- Ca2NI (R-3m), -3% uniaxial strain along [11-20]: PBEsol+D3(BJ) mean atomic volume 20.9 Å^3/atom
- GeSi11C2 (R3m, #160): PET-OMat-S (machine-learned potential) mean atomic volume 17.6 Å^3/atom
- Zn2MgO3 (Imm2, #44), at 15 GPa: rigid-ion Morse (force field) mean atomic volume 10.8 Å^3/atom
- Pb3Sn2Si3 (R3m, #160), -1% biaxial strain in the (0001) plane: DFT (PBE) mean atomic volume 31.9 Å^3/atom
- Al4PAs3 (Pmm2, #25): GFN1-xTB (tight binding) mean atomic volume 21.5 Å^3/atom
- NbTaSe5 (Pm, #6): DFT (PBE) mean atomic volume 28.8 Å^3/atom
- CuAgCl2 (P4/mmm, #123): r2SCAN+D3(BJ) mean atomic volume 18.8 Å^3/atom
- GaScCuC2 (P-4m2, #115): DFT (LDA) mean atomic volume 12.7 Å^3/atom
- Cd4CuAs3 (P-6m2, #187), at 1.5 GPa: PET-OMat-S (machine-learned potential) mean atomic volume 22.2 Å^3/atom
- Sc3RuC4 (Immm): DFT (PBE) mean atomic volume 11.6 Å^3/atom [expt.: volume 11.51 Å³/atom (293 K, diffraction)]
- Au (I4/mmm): DFT (PBEsol) mean atomic volume 17.1 Å^3/atom [expt.: Au (Fm-3m): volume 16.96 Å³/atom (diffraction)]
- 4H-SiC, -2.4% biaxial strain in the (0001) plane: Tersoff (force field) mean atomic volume 9.9 Å^3/atom [expt.: unstrained SiC (24-layer polytype, R3m): volume 10.37 Å³/atom (diffraction)]
- VCoSi2 (P4/mmm): DFT (PBE) mean atomic volume 11.8 Å^3/atom
- NiAl (R-3m), -0.8% biaxial strain in the (0001) plane: EAM (force field) mean atomic volume 12.1 Å^3/atom [expt.: unstrained NiAl (Pm-3m): volume 11.96 Å³/atom (diffraction)]
- Cu5Au3Sb8 (P-3m1, #164), +1% biaxial strain in the (0001) plane: MACE-MPA-0 (machine-learned potential) mean atomic volume 21.9 Å^3/atom
- thortveitite-type Sc2Si2O7: DFT (PBEsol) mean atomic volume 11.5 Å^3/atom [expt.: volume 11.47 Å³/atom (diffraction)]
- TiO2 (Fd-3m, #227), -1.5% biaxial strain in the (110) plane: GFN1-xTB (tight binding) mean atomic volume 20.9 Å^3/atom [expt.: unstrained TiO2 (P42/mnm): volume 10.38 Å³/atom (diffraction)]
- InGaZnO4 (R3m), -1.5% biaxial strain in the (0001) plane: PET-OMAD-S (machine-learned potential) mean atomic volume 11.5 Å^3/atom
- K2MnSi3O9 (R3): PBE+U mean atomic volume 14.4 Å^3/atom
- NbTi5 (Pmm2, #25), -1% biaxial strain in the (001) plane: DFT (PBE) mean atomic volume 17.2 Å^3/atom
- SeO2 (P41212, #92): PET-OMat-S (machine-learned potential) mean atomic volume 16.3 Å^3/atom [expt.: SeO2 (P42/mbc): volume 14.58 Å³/atom (139 K, diffraction)]
- Ba2Sb2O5 (P21/c), +1% biaxial strain in the (001) plane: DFT (r2SCAN) mean atomic volume 18.1 Å^3/atom
- Zn7MgO8 (Cm, #8), +2% uniaxial strain along [100]: DFT (PBEsol) mean atomic volume 11.9 Å^3/atom
- Au2Ag2SSe (Amm2, #38): SevenNet-0 (machine-learned potential) mean atomic volume 23.1 Å^3/atom
- GeSi2N4 (Cc), -1.6% uniaxial strain along [010]: PET-MAD-S 1.6+D3(BJ) (machine-learned potential) mean atomic volume 9.9 Å^3/atom
- 3C-GaP: PBE+rVV10L mean atomic volume 20.6 Å^3/atom [expt.: volume 20.24 Å³/atom (diffraction)]
- ZnMg3O4 (Cmmm, #65), -1.2% biaxial strain in the (001) plane: DFT (PBEsol) mean atomic volume 9.3 Å^3/atom
- SbSeI (Pnma, #62): PET-OMAD-S+D3(BJ) (machine-learned potential) mean atomic volume 28.1 Å^3/atom [expt.: volume 31.15 Å³/atom (diffraction)]
- Hf2VN3 (P-3m1), -1.2% biaxial strain in the (11-20) plane: DFT (r2SCAN) mean atomic volume 10.6 Å^3/atom
- Ge2Si3 (Cm, #8): PET-MAD-S 1.6 (machine-learned potential) mean atomic volume 21.1 Å^3/atom
- CaCu5-type LaNi5 (P6/mmm), at 16 GPa: DFT (PBEsol) mean atomic volume 12.6 Å^3/atom [expt.: LaNi5 (P6/mmm) at ambient pressure: volume 14.42 Å³/atom (diffraction)]
- Th2SbN2 (I4/mmm), at 2 GPa: PET-OMat-S (machine-learned potential) mean atomic volume 22.3 Å^3/atom [expt.: Th2SbN2 (I4/mmm) at ambient pressure: volume 22.25 Å³/atom (diffraction)]